Compound	Symmetry	measured	Functional	Result
KCu(CN)2	R-3m	KCu(CN)2 (P21/c): density 2.38 g/cm³	r2SCAN	crystal density 2.31 g/cm^3; energy relative to competing phases 198 meV/atom; energy of cohesion 4.98 eV atom⁻¹
cubic Co₂Cr₃GeN	Fd-3m	-	LDA	mean atomic volume 10.0 Å³/atom
cubic Cl₃CsSn	Pm-3m	optical gap 2.83 eV (at room temperature, by diffuse reflectance, on a powder)	GW (G0W0@HSE06)	computed E_gap 2.04 eV
Fe2Cl3	Cm	-	r2SCAN+U+rVV10	crystal density 3.40 g/cm^3; energy relative to competing phases 281 meV/atom; electronic density of states at the Fermi level N(E_F) 0.58 per eV per atom
tetragonal F₂OZr	P4/mmm	-	PBE	mean atomic volume 17.8 Å³/atom
Li3OF	R3c	-	r2SCAN	total magnetic moment per atom 0.00 μ_B/atom
monoclinic ClIY	P2₁/m	-	r2SCAN+rVV10	crystal density 4.26 g/cm^3; energy of cohesion 4.29 eV atom⁻¹
Zr2Mn3Co3Ir2	Imm2	-	r2SCAN	largest local moment 3.83 Bohr magnetons; saturation magnetization 1.16 T; Fermi-level spin polarization magnitude 31 %; energy advantage of parallel spin alignment over the best alternative arrangement 27 meV per magnetic atom
tetragonal MgO₆Sr₂U	I4/m	-	PBE	ΔE_f -3.03 eV atom⁻¹
hexagonal FeGdNi₄	P-6m2	-	r2SCAN	ΔE_f -0.21 eV atom⁻¹
monoclinic MnNiO₄Y	P2₁	-	r2SCAN+U+rVV10	total magnetic moment per atom 0.29 μ_B/atom
triclinic MnO₄Sb	P-1	-	r2SCAN+rVV10	crystal density 6.14 g/cm^3; energy relative to competing phases 19 meV/atom; energy of cohesion 4.77 eV atom⁻¹